Computed values

Task: estimate the r2SCAN result for A15 V3Si in Pm-3n.
Answer: unit-cell edge length a 4.678 Å and ρ_calc 5.869 g/cm³
In experiments on it, a = 4.706 Å (diffraction) and the density is 5.7 g/cm³ (298 K).

Q: What does PBEsol give for Ag2In in Cmcm (+1.5% (001) biaxial strain, out-of-plane dimension fixed)?
A: The average DOS within approximately ±0.2 eV of the Fermi level is 0.272 states/eV per atom, the elastic strain energy is 4.921 meV atom⁻¹ and the ⟨σ∥⟩ (tension positive) is 2.713 GPa.

Q: What does PBEsol give for Hf2CAs in P63/mmc?
A: The volume is 15.4 Å3/atom.

Q: What does r2SCAN give for Sr2AuZn in Amm2?
A: The volume is 30.3 Å3/atom.

Task: estimate the HSE06 result for MgCd5Te6 in Pm.
Answer: ρ_calc 5.332 g/cm³, ⟨dNN⟩ 2.827 Å, unit-cell edge length a 8.013 Å, b-axis lattice constant 4.630 Å, cell length c 11.66 Å and interaxial angle β in the conventional cell 103.2 °

Task: estimate the HSE06 result for MoCo in P4/mmm (-1% equibiaxial strain in (001)).
Answer: volume 12.3 Å3/atom

Q: What does optPBE-vdW give for BeGePAs in I212121?
A: The volume is 19.2 Å3/atom.

Q: What does PET-OMat-S+D3(BJ) (machine-learned potential) give for 1T-hafnium(IV) sulfide in P-3m1 (uniaxial strain ε = -4.5% along [11-20])?
A: The elastic strain energy is 20.09 meV atom⁻¹ and the applied uniaxial stress (σ > 0 for tension) is -6.919 GPa.

Task: estimate the HSE06 result for BaZnGa2Al in I-4m2 (+2% strain along the [001] axis, no transverse cell relaxation).
Answer: average DOS within approximately ±0.2 eV of the Fermi level 0.267 states/eV per atom, elastic strain energy 2.509 meV atom⁻¹ and applied uniaxial stress (σ > 0 for tension) 1.732 GPa

Q: What does LDA give for Ti4S7O in P1 (remark: doubtful: it includes the strain energy of another functional's geometry)?
A: The E_form is -1.51 eV per atom.

Q: What does SOGGA give for La2O2ClBr in P4mm?
A: The E_form is -3.15 eV per atom.

Q: What does LDA give for Pb3SnS2Se2 in Cmmm?
A: The lowest zone-center optical phonon frequency (negative if imaginary) is -63.35 cm⁻¹.